Simulation summary

At the PBEsol level, Mg2SnSiAs4 (I-4) shows a density of 4.048 g/cm³, a mean distance to the nearest neighbour of 2.454 Å, a lattice constant a of 5.996 Å, a lattice constant c of 11.30 Å and a mean distance from the As site to its first shell of neighbours of 2.357 Å. According to PBEsol, ZnWO$_{4}$ (No. 216) has a density of 3.348 g/cm³, a mean distance to the nearest neighbour of 1.803 Å, a lattice constant a of 8.534 Å and a mean distance from the W site to its 4 nearest neighbours of 1.781 Å. When ZnWO4 (sanmartinite, P2/c) is measured, the density is 7.872 g/cm³ (X-ray density). According to rev-vdW-DF2, Ga2Ge2Se2S3 (P3m1) has a density of 4.851 g/cm³, a mean distance to the nearest neighbour of 2.577 Å, a lattice constant a of 3.735 Å and a lattice constant c of 15.27 Å. At the PBE+D3(BJ) level, AsTaCl$_{8}$ (No. 3) shows a density of 3.278 g/cm³, a mean distance to the nearest neighbour of 2.314 Å, a lattice constant a of 6.200 Å, a lattice constant b of 7.338 Å, a lattice constant c of 6.347 Å and a β of the conventional cell of 108.8 °. At the PBE level, AuSbO$_{2}$ (No. 99) shows a density of 9.397 g/cm³, a mean distance to the nearest neighbour of 2.197 Å, a lattice constant a of 3.762 Å, a lattice constant c of 4.380 Å and a mean distance from the Sb site to its 4 nearest neighbours of 2.125 Å. According to PBE, Bi$_{3}$AlO$_{6}$ (No. 146) has a density of 8.514 g/cm³, a mean distance to the nearest neighbour of 2.075 Å, a lattice constant a of 5.826 Å, a lattice constant c of 14.93 Å and a mean distance from the Bi site to its 6 nearest neighbours of 2.420 Å. According to PBEsol, GaPb (No. 194) has a density of 8.862 g/cm³ and a mean distance from the Ga site to its 8 nearest neighbours of 2.947 Å. At the PBE level, PtGeNi$_{2}$Si$_{4}$ (No. 10) shows a density of 6.979 g/cm³, a mean distance to the nearest neighbour of 2.356 Å, a lattice constant a of 4.965 Å, a lattice constant b of 3.638 Å, a lattice constant c of 6.555 Å and a β of the conventional cell of 91.75 °. According to PBEsol, MgCuAl4O8 (F-43m) (-2% uniaxial strain along [001]) has a density of 4.066 g/cm³, a mean distance to the nearest neighbour of 1.910 Å, a shortest distance from Al to its first shell of neighbours of 1.898 Å, a longest distance from Al to its first shell of neighbours of 1.929 Å and a mean transverse strain of 0.829 %. According to PBE, Ba3CaMg2B3O9F3 (R3) has a density of 4.007 g/cm³, a mean distance to the nearest neighbour of 1.774 Å, a lattice constant a of 9.129 Å, a lattice constant c of 12.65 Å and a mean distance from the Ca site to its 3 nearest neighbours of 2.229 Å. At the PBE+D3(BJ) level, SiSe$_{2}$ (No. 72) shows a density of 3.819 g/cm³, a mean distance to the nearest neighbour of 2.297 Å, a lattice constant a of 5.854 Å, a lattice constant b of 9.469 Å, a lattice constant c of 5.838 Å and a mean distance from the Se site to its 2 nearest neighbours of 2.297 Å. In experiments on SiSe2 (Ibam), the density is 3.65 g/cm³ and a = 5.76, b = 6.03, c = 9.76 Å (diffraction, on the paper's own axes). At the r2SCAN level, HfTi2N3 (P-3m1) shows a density of 8.544 g/cm³, a mean distance to the nearest neighbour of 2.160 Å, a lattice constant a of 3.083 Å, a lattice constant c of 7.469 Å and a mean distance from the Ti site to its 6 nearest neighbours of 2.156 Å. According to r2SCAN, Nb$_{5}$C$_{6}$ (No. 193) has a density of 6.741 g/cm³, a mean distance to the nearest neighbour of 2.212 Å, a lattice constant a of 5.499 Å, a lattice constant c of 10.10 Å and a mean distance from the C site to its 5 nearest neighbours of 2.212 Å. According to PBE+D3(BJ), InGaS2 (P-6m2) has a density of 4.364 g/cm³, a mean distance to the nearest neighbour of 2.441 Å, a lattice constant a of 3.729 Å, a lattice constant c of 15.71 Å and a mean distance from the S site to its 3 nearest neighbours of 2.441 Å. According to PBE, InAlTe$_{3}$ (No. 194) has a density of 5.367 g/cm³, a mean distance to the nearest neighbour of 2.818 Å, a lattice constant a of 4.607 Å, a lattice constant c of 17.66 Å and a mean distance from the Te site to its first shell of neighbours of 2.928 Å. According to PBEsol, Li$_{2}$PtGa (No. 216) (-1.5% equibiaxial strain in (110)) has a density of 8.674 g/cm³, a mean distance to the nearest neighbour of 2.561 Å, a shortest distance from Pt to its first shell of neighbours of 2.569 Å, a longest distance from Pt to its first shell of neighbours of 2.607 Å and a strain normal to the (110) plane of 1.049 %. According to PBE+D3(BJ), SnCuO2 (Pm) has a density of 6.327 g/cm³, a mean distance to the nearest neighbour of 2.079 Å, a lattice constant a of 3.838 Å, a lattice constant b of 3.369 Å, a lattice constant c of 4.361 Å and a β of the conventional cell of 94.22 °. At the r2SCAN level, double perovskite Ca$_{2}$TiSiO$_{6}$ (+1.5% equibiaxial strain in (001)) shows a density of 4.031 g/cm³, a mean distance to the nearest neighbour of 1.965 Å, a shortest distance from O to its first shell of neighbours of 1.755 Å, a longest distance from O to its first shell of neighbours of 1.959 Å and a strain normal to the (001) plane of -1.014 %. At the PBEsol level, AlGaO$_{3}$ (No. 155) shows a density of 5.254 g/cm³, a mean distance to the nearest neighbour of 1.897 Å, a lattice constant a of 4.894 Å, a lattice constant c of 13.23 Å and a mean distance from the Al site to its 6 nearest neighbours of 1.927 Å. According to PBE, Ag$_{6}$AlPb (No. 25) has a density of 9.625 g/cm³, a mean distance to the nearest neighbour of 2.895 Å, a lattice constant a of 4.740 Å, a lattice constant b of 6.211 Å, a lattice constant c of 5.166 Å and a mean distance from the Pb site to its 12 nearest neighbours of 3.060 Å. According to PBEsol, LaTiGa$_{4}$ (No. 191) has a density of 6.804 g/cm³, a mean distance to the nearest neighbour of 2.700 Å, a lattice constant c of 6.892 Å and a mean distance from the La site to its 12 nearest neighbours of 3.214 Å. At the PBE+D3(BJ) level, WVS2Se2 (P3m1) shows a density of 6.955 g/cm³, a mean distance to the nearest neighbour of 2.420 Å, a lattice constant a of 3.216 Å, a lattice constant c of 12.18 Å and a mean distance from the V site to its 6 nearest neighbours of 2.413 Å. According to PBE, YSc3Ga3N7 (I4mm) has a density of 5.506 g/cm³, a mean distance to the nearest neighbour of 2.101 Å, a lattice constant a of 3.239 Å, a lattice constant c of 30.52 Å and a mean distance from the Ga site to its 6 nearest neighbours of 2.203 Å. At the PBEsol level, Co (No. 225) (magnetic moments reversed on every other (111) plane) shows a density of 9.948 g/cm³ and a mean distance to the nearest neighbour of 2.405 Å. Experimentally, Co (fcc, Fm-3m) has a density of 8.8 g/cm³ (298 K). According to PBEsol, SnSrZr$_{2}$O$_{6}$ (No. 38) has a density of 5.625 g/cm³, a mean distance to the nearest neighbour of 2.098 Å, a lattice constant a of 8.214 Å, a lattice constant b of 5.839 Å, a lattice constant c of 5.967 Å and a mean distance from the Sn site to its 12 nearest neighbours of 2.954 Å. According to PBE+D3(BJ), PbAl2TiO6 (P-3m1) has a density of 5.917 g/cm³, a mean distance to the nearest neighbour of 1.921 Å, a lattice constant a of 3.321 Å, a lattice constant c of 11.90 Å and a mean distance from the Ti site to its 6 nearest neighbours of 2.067 Å. At the PBEsol level, zincblende TaC shows a density of 11.64 g/cm³, a mean distance to the nearest neighbour of 2.076 Å, a lattice constant a of 4.793 Å and a shortest distance from Ta to another atom of 2.076 Å. As measured, TaC (Fm-3m) has a density of 14.1 g/cm³. At the PBEsol level, HgZnO2 (P3m1) shows a density of 8.732 g/cm³, a mean distance to the nearest neighbour of 2.007 Å, a lattice constant a of 3.324 Å, a lattice constant c of 5.921 Å and a mean distance from the Hg site to its 4 nearest neighbours of 2.243 Å. According to PBEsol, Ca$_{2}$Zr$_{2}$Se$_{3}$Te$_{3}$ (No. 38) has a density of 4.882 g/cm³, a mean distance to the nearest neighbour of 2.787 Å, a lattice constant a of 6.368 Å, a lattice constant b of 6.976 Å, a lattice constant c of 13.51 Å and a mean distance from the Ca site to its 12 nearest neighbours of 3.688 Å. At the r2SCAN level, orthorhombic FeTe$_{2}$ shows a density of 8.144 g/cm³, a mean distance to the nearest neighbour of 2.552 Å, a lattice constant a of 5.242 Å, a lattice constant b of 6.241 Å, a lattice constant c of 3.877 Å and a mean distance from the Te site to its 4 nearest neighbours of 2.648 Å. Experimentally, it has a density of 8.094 g/cm³ (frohbergite, X-ray) and a = 5.26 Å (ε, oP6, on the paper's own axes). At the PBEsol level, SrTiO$_{3}$ (No. 99) shows a density of 5.175 g/cm³, a mean distance to the nearest neighbour of 2.072 Å, a lattice constant a of 3.886 Å, a lattice constant c of 3.899 Å and a mean distance from the Sr site to its 8 nearest neighbours of 2.728 Å. As measured, SrTiO3 (isometric, Pm-3m) has a density of 5.13 g/cm³ (single crystal). According to r2SCAN, InGa3AlSbAs4 (Cm) has a density of 5.107 g/cm³, a mean distance to the nearest neighbour of 2.490 Å, a lattice constant a of 21.49 Å, a lattice constant b of 4.139 Å, a lattice constant c of 5.868 Å and a β of the conventional cell of 105.8 °.